Calculated properties

SevenNet-0 (machine-learned potential) predicts that CsCl-type ruthenium aluminide(1 1 0) surface (t_film = 8.4 Å) has a specific surface energy of 2.3 J/m2.

r²SCAN+SOC gives TiHfCN(112̄0) surface (R3m) (t_film = 4.7 Å) a N(E) within ~0.2 eV of E_F of 0.318 states/eV per atom.

rVV10 predicts that MgSn₅O₆ (Pmm2) has a shear modulus (VRH average) of 19.87 GPa, a Young's modulus E in the Hill approximation of 50.01 GPa and a Poisson's ratio (Voigt–Reuss–Hill average) of 0.258.

PBE gives YVSi₂S₂ (P4mm) a N(E) within ~0.4 eV of E_F of 0.433 states/eV per atom, a DOS spin polarization near E_F of 21.97 % and a maximum atom-resolved spin moment of 0.485 Bohr magnetons.

PBE+D3(BJ) gives a 2D sheet of TaZrS₄ (P2/m) (2L) a workfunction of 5.2 eV.

MACE-MPA-0+D3(BJ) (machine-learned potential) gives BaSr₂Si₆N₂O₁₂ (P3̄) a cell volume per atom of 13 Å³/atom.

In the lab, Ca3NAs (Pnma) shows a volume of 21.54 Å³/atom (diffraction). WC predicts that Ca3NAs (Pm-3m) has a cell volume per atom of 21 Å³/atom.

PBEsol predicts that O(N) (site 4 of 6) in In₄GaAlN₆ (P3m1) (1/18 substitution) has an a of 3.400 Å, a lattice parameter c of 16.78 Å, a mean dopant-site bond length (CN = 4) of 2.136 Å and a relative change in volume per atom of 0.439 %.

PW91 gives Sb(W) in a sheet of WSeTe (1/12 substitution) a maximum atom-resolved spin moment of 0.104 Bohr magnetons.

PBEsol gives scandium tantalate(0 1 0) surface (P1̄) (t_film = 5.1 Å) a conduction band minimum below the vacuum level of 1.2 eV.

rev-vdW-DF2 predicts that Cu substituting for Pb in PbNi3SnS2 (R-3m) (1 in 4) (remark: doubtful: it includes the strain energy of another functional's geometry) has a ΔE_sub of 1.3 eV.

r2SCAN predicts that Ge₂Sc₂SeTe₄(0 1 0) surface (Cm) (t_film = 5.8 Å) has a specific surface energy of 0.2 J/m2.

r2SCAN gives v(O)⁰ (next to 3 La, 3 Lu and 6 O) in La₂Y₂Lu₂O₉ (P3m1) (45-atom cell, μ_i = μ_i(pure element)) a ΔE_f of 6.7 eV.

r²SCAN+D3(BJ)-ATM predicts that Ge(Al) (next to 9 Al and 3 Mo) in MoAl₅ (P1̄) (1/30 substitution) has a N(E) within ~0.4 eV of E_F of 0.262 states/eV per atom.

PBEsol+D3(BJ) predicts that a neutral Ga vacancy (site 2 of 3) in In2Ga3Sb5 (Cm) (30-atom cell) (remark: doubtful: the moment doesn't fit the electron count, so bands are partly filled on this k-mesh) has a total magnetization of the cell of 1.195 Bohr magnetons and a maximum atom-resolved spin moment of 0.175 Bohr magnetons.

PBE predicts that LiCrRu₂(1 1 0) surface (Fm3̄m) (t_film = 4.1 Å) (remark: doubtful) has a workfunction of 4.2 eV.

PBE gives the (100) surface of Bi2OSe2 (P4/nmm) (8.1 Å film) (remark: doubtful: it includes the strain energy of another functional's geometry) a specific surface energy of 0.2 J/m2.

Experimentally, DyFe2Ge2 (I4/mmm) has a volume of 16.36 Å³/atom (diffraction). MACE-MPA-0 (machine-learned potential) gives DyFe₂Ge₂ (I4/mmm) (remark: doubtful: it relaxed to a cell whose proportions differ from the given one's by over 8%) a cell volume per atom of 16 Å³/atom.

PBEsol predicts that TiVCo₂Si₂(0 1 0) surface (P2₁/m) (t_film = 7.3 Å) has a N(E) within ~0.2 eV of E_F of 1.210 states/eV per atom.

HSE06@PBE predicts that Mo₄SSe₇ (P3m1) has a calculated largest E_g near the Fermi energy of 1.155 eV and a calculated HOMO-LUMO gap of 1.155 eV.

HSE06 predicts that Al₃PAsSb (Imm2) has a calculated E_g of 1.8 eV.

PBE predicts that CdZnO₂ (P4̄m2) has an a of 3.413 Å and a lattice parameter c of 4.954 Å.

MACE-MPA-0 (machine-learned potential) gives Ni(Ir) in IrCu₆Al (P4/mmm) (1/4 substitution) a ΔE_sub of -0.3 eV.

When NbC (Fm-3m) is measured, the mean surface energy is 2.35 J/m². LDA gives the (001) surface of rock-salt NbC (Fm-3m) (4.4 Å film) a specific surface energy of 2.0 J/m2.

When C (graphene, P63/mmc) is measured, the work function is 4.5 eV (monolayer, UPS). LDA gives a 2D sheet of carbon (R3̄m) (3L) a workfunction of 4.6 eV.

PET-MAD-S 1.6 (machine-learned potential) predicts that SnGe2Si5C4 (Pm) has a Debye temperature from elastic constants of 537.7 K.

PBE predicts that MgZnSSe(112̄0) surface (P3m1) (t_film = 6.0 Å) has a ⟨d_NN⟩ of 2.378 Å, a vertical distance between the film's topmost and bottommost nuclei of 4.533 Å and a smallest interatomic separation of 2.284 Å.

PET-OMAD-S+D3(BJ) (machine-learned potential) gives I(Se) in TeSe (P3₂21) (+1.6% (0001) epitaxial strain, dopant fraction 1/12) a ΔE_sub of 0.0 eV.

PBEsol predicts that TiNbLi2 (P4/mmm) has a cell volume per atom of 15 Å³/atom.

LDA predicts that In substituting for Ge in ScGeSbTe4 (R3m) (1 in 4) (remark: doubtful: it includes the strain energy of another functional's geometry) has a ΔE_sub of -0.5 eV.

r²SCAN+rVV10 gives 3R-MoSSe (remark: doubtful: it includes the strain energy of another functional's geometry) a formation enthalpy of -0.9 eV per atom.

PBE gives MgZnO₂(112̄0) surface (P3m1) (t_film = 9.9 Å) a conduction band minimum below the vacuum level of 3.7 eV.